First-principles data

[r2SCANh] monoclinic zinc azide (space group #5): energy of formation = 0.42 eV per atom [experiment: Zn(N3)2 (phase not stated): formation enthalpy 52 kcal/mol (298.15 K)]
[DFT-r2SCAN] stillwellite-type LaSiBO5 (space group #144): volume = 11.5 Å³ per atom [experiment: volume 11.33 Å³/atom (diffraction)]
[DFT-r2SCAN] Ba3IrO5 (space group Immm), (001) surface: surface energy = 0.73 J/m²
[r2SCAN+rVV10] rhombohedral PbInRh3S2 (space group #166): energy of formation = -0.57 eV per atom
[DFT-r2SCAN] orthorhombic Fe3Sr2O3Se2 (space group #55): largest atomic moment = 3.19 μB, magnetisation = 0.00 T, lead of parallel spins over the best other order = -90 meV per magnetic atom [experiment: ordered moment 3.3 μB (for Fe, 2 K, neutron powder diffraction)]
[r2SCAN+rVV10] cubic PdSbTe (space group #198): shear modulus = 38 GPa, Young's modulus = 100 GPa
[DFT-r2SCAN] rhombohedral Ge5Te6 (space group #166), (0001) face: work function = 4.94 eV
[DFT-r2SCAN] CuAl2-type NiTa2 (space group #140), (111) face, non-spin-polarized: work function = 4.23 eV
[r2SCAN+U] O'3-sodium nickel oxide (space group #12): net moment = 0.00 μB per atom
[Meep, on r2SCAN] rhombohedral VY6O12 (space group #148): wire-grid extinction ratio at 193 nm = 13.1 dB, wire-grid transmittance at 193 nm = 48 %
[DFT-r2SCAN] orthorhombic Cu3PSe2S2 (space group #31): energy of formation = -0.27 eV per atom
[DFT-r2SCAN] orthorhombic MoYN2 (space group #62), (111) face: surface energy = 2.10 J/m²